Calculated properties

hexagonal ZnS, biaxially strained by -1% in the (112̄0) plane by Stillinger-Weber (force field) → volume 19.6 Å³ per atom; vs experiment: unstrained ZnS (P63mc): volume 19.81 Å³/atom (diffraction)